First-principles data

hexagonal RhBe₃ (P6₃/mmc, no. 194) by r2SCAN meta-GGA → net magnetic moment 0.00 μB/atom
beta-Na₃AlF₆ (Fm3̄m, no. 225) by GGA-PBE → volume 12.9 Å³/atom; vs measured: Na3AlF6 (P21/c): volume 11.75 Å³/atom (diffraction)